| formula | symmetry | case | theory | remark | result | measured |
|---|---|---|---|---|---|---|
| Cd4Se3Te | Cm | +2.25% shear strain between [010] and [100] | bond-order (force field) | - | energy relative to the unstrained cell 0.679 meV/atom; shear stress 0.350 GPa | - |
| BiLaO3 | Pmm2 | - | r2SCAN+rVV10 | - | mean electron effective mass 0.38 m_e | - |
| ReSSe | - | nanosheet | DFT-PBEsol | - | density of states within about 0.2 eV of the Fermi level 0.576 states/eV per atom; mean in-plane Young's modulus of the sheet 114.4 N/m | - |
| Cd2SeS | Ima2 | - | DFT-PBE | - | density 4.996 g/cm³; mean distance to the nearest neighbour 2.601 Å; lattice constant a 8.577 Å; lattice constant b 8.582 Å; lattice constant c 12.13 Å | - |
| Mg5S4Te | I-4m2 | - | DFT-PBEsol | - | mean electron effective mass 0.26 m_e | - |
| Au4In3Sn | Pmm2 | -3% biaxial strain in the (010) plane | revTPSS | doubtful: the k-mesh, or the interpolation on it, may be too coarse | density of states within about 0.2 eV of the Fermi level 0.320 states/eV per atom | - |
| Re2Cr | P-3m1 | - | DFT-r2SCAN | - | computed band gap 0.00 eV | - |
| Cd4SSe2Te | P3m1 | -0.5% biaxial strain in the (0001) plane | DFT-r2SCAN | - | computed band gap 0.46 eV | - |
| Ti2Te3S | - | sheet, -3% biaxial strain in its plane | DFT-r2SCAN | - | density of states within about 0.2 eV of the Fermi level 0.576 states/eV per atom | - |
| Hf8O13 | R-3 | -1.6% biaxial strain in the (10-10) plane | PET-MAD-S 1.6+D3(BJ) (machine-learned potential) | - | volume 13.8 Å³/atom | - |
| Sr2ZrSnO6 | I4/m | - | DFT-r2SCAN | doubtful | hole mass (harmonic mean over directions) 2.381 m_e | - |
| LuAgS2 | I41/amd | -1.6% biaxial strain in the (100) plane | PET-OMat-S (machine-learned potential) | without LO-TO splitting | highest zone-center phonon frequency 314 cm-1 | - |
| 4H-SiC | P63mc | +0.75% biaxial strain in the (0001) plane | DFT-r2SCAN | - | energy relative to the unstrained cell 2.179 meV/atom; mean in-plane stress, positive in tension 4.513 GPa | - |
| LiAsF6 | R-3 | - | PBE+D3 | - | computed smallest direct gap 4.713 eV | - |
| Al3AsSb2 | P3m1 | +3% biaxial strain in the (11-20) plane, other dimensions held | DFT (LDA) | without LO-TO splitting | highest zone-center phonon frequency 336 cm-1 | - |
| InGaB2N4 | P-42m | - | DFT-HSE06 | - | computed smallest direct gap 3.063 eV | - |
| Ru2PtAgAl | I4mm | - | SevenNet-l3i5 (machine-learned potential) | - | lowest optical phonon at the zone centre (negative if imaginary) 67.39 cm⁻¹ | - |
| NiPt | R-3m | - | DFT-PBE | - | net magnetic moment 0.50 μB/atom | NiPt (disordered, Fm-3m): saturation moment per atom = 0.25 μB (disordered, vibrating sample magnetometer) |
| WN2 | Fd-3m | +3% uniaxial strain along [001] | DFT-PBEsol | - | energy relative to the unstrained cell 4.243 meV/atom; uniaxial stress, positive in tension 1.846 GPa | - |
| La2NiZnSe6 | R-3 | - | DFT-PBE | - | formation energy -1.07 eV/atom | - |
| Ca2ZrHfO6 | Fm-3m | - | DFT-r2SCAN | - | volume 13.7 Å³/atom | - |
| HfNbV2S8 | P2/m | - | DFT (LDA) | doubtful: the cells may be in different spin or electronic states, so their differences needn't come from the stated change | formation energy -1.11 eV/atom | - |
| TiBiRu2O6 | R3 | +1% biaxial strain in the (11-20) plane | DFT-PBEsol | - | density of states within about 0.2 eV of the Fermi level 0.511 states/eV per atom; spin polarisation near the Fermi level -55.07 %; largest spin moment on one atom 0.462 μB; energy relative to the unstrained cell 0.422 meV/atom; mean in-plane stress, positive in tension 1.040 GPa | - |
| CrMnPGe | Cm | -2% uniaxial strain along [100] | DFT-PBEsol | doubtful | longest distance from Mn to its first shell of neighbours 2.482 Å; mean transverse strain 0.484 % | - |
| Ge2Si4C | Cm | -1% biaxial strain in the (010) plane | DFT (LDA) | - | computed band gap 0.00 eV | - |
| MgZn4S3Se2 | R3m | -2.4% biaxial strain in the (0001) plane, other dimensions held | PET-MAD-S 1.6+D3(BJ) (machine-learned potential) | - | energy relative to the unstrained cell 12.82 meV/atom; mean in-plane stress, positive in tension -4.260 GPa | - |
| TlSe-type InGaSe2 | - | +1.5% biaxial strain in the (110) plane | PET-OMat-S (machine-learned potential) | - | energy relative to the unstrained cell 2.191 meV/atom; mean in-plane stress, positive in tension 0.850 GPa | - |
| InAl5N6 | P3m1 | at 20 GPa | DFT-PBEsol | - | change in volume -8.571 % | - |
| NaLaTi2O6 | P4/mmm | - | DFT-PBE | doubtful | mean electron effective mass 0.65 m_e | - |
| Se | P3121 | -1% biaxial strain in the (0001) plane | r2SCAN+D3(BJ) | doubtful: it relaxed to a cell whose proportions differ from the given one's by over 8% | energy relative to the unstrained cell 0.635 meV/atom; mean in-plane stress, positive in tension -0.214 GPa | - |
| SiSe2 | Ibam | - | PBE+D3(BJ) | - | volume 27.0 Å³/atom | volume = 28.28 Å³/atom (diffraction) |
| ZrTe2O8 | - | nanosheet | HSE06@PBE | - | ionization energy 10.40 eV | - |